Crystal	Symmetry	Method	Result	experiment
BaGeSi	P213, cubic	r2SCAN	average atomic basin volume of barium from Bader analysis 27.6 Å3; average atomic basin volume of germanium from Bader analysis 27.1 Å3; average atomic basin volume of silicon from Bader analysis 25.3 Å3	-
Cs2InTiI6	C2/m	r2SCAN+U+rVV10	effective mass of electrons 2.90 m_0	-
CuGaGeTe4	I-4	r2SCAN+rVV10 shifted to the HSE06 gap	refractive index for 589 nm light polarised normal to the c axis 3.93; refractive index at 589 nm for light polarized along c 3.67	-
ErCoC2	Amm2	r2SCAN	interband contribution to ε2 at 3 eV 12; interband contribution to ε2 at 5 eV 5.5	-
KTl2Br4	P2/m	r2SCAN+rVV10	bromine 4p band centre (filled states only, valence band top at zero) -2.12 eV	-
C10H9NO2Se	P-1, triclinic	HSE06	calculated lowest direct bandgap 3.33 eV; calculated SOC-corrected band gap 3.28 eV	-
calcium yttrium silver telluride (CaYAgTe3)	C2/m, monoclinic	r2SCAN + spin-orbit coupling	spin splitting of the valence band 0.00 meV; linear-in-k valence-band spin-splitting parameter 0.00 eV Å; CB spin splitting 0.00 meV; conduction-band spin-splitting constant α 0.00 eV Å	-
cesium silver zinc sulfide (CsAgZnS2)	Cmme, orthorhombic	r2SCAN	r2SCAN Eg w/o SOC 2.69 eV	band gap = 2.12 eV (UV-vis diffuse reflectance)